[HSE06] intermetallic NbSn₂ in P6₄22 (remark: doubtful: it includes the strain energy of another functional's geometry): energy of formation = -0.1 eV per atom
[r2SCAN] intermetallic CoCu₅ in P2/m: volume = 11 Å³ per atom
[M05-2X] lead zirconium titanium nitride Pb₂ZrTiN₄ in P4mm: calculated band gap = 3.6 eV
[rVV10] Mo₂NbS₃Se₃ in Cm: volume = 20 Å³ per atom
[HSE06] kesterite Cu2ZnSnSe4 in I-4, +2.25% biaxial strain in the (110) plane, other dimensions held: calculated band gap = 0.7 eV [expt.: unstrained Cu2ZnSnSe4 (tetragonal, I-4): band gap 1.0 eV]
[r2SCAN] AlAuB4 in P6/mmm: density of states within about 0.2 eV of the Fermi level = 0.148 states/eV per atom
[HSE06] intermetallic MnNi₅Ga₆ in Immm, ε_biax = -1% in the (001) plane (remark: not the ground state; doubtful: it relaxed to a cell whose proportions differ from the given one's by over 8%): density of states within about 0.4 eV of the Fermi level = 0.266 states/eV per atom, spin polarisation near the Fermi level = -9.44 %, largest spin moment on one atom = 4.066 μB, energy relative to the unstrained cell = 1.709 meV/atom, mean in-plane stress, positive in tension = -2.158 GPa
[PET-OMat-S (machine-learned potential)] PuRu in Pm-3m, +2.4% uniaxial strain along [110]: volume = 19 Å³ per atom [expt.: unstrained PuRu (Pm-3m): volume 19.03 Å³/atom (diffraction)]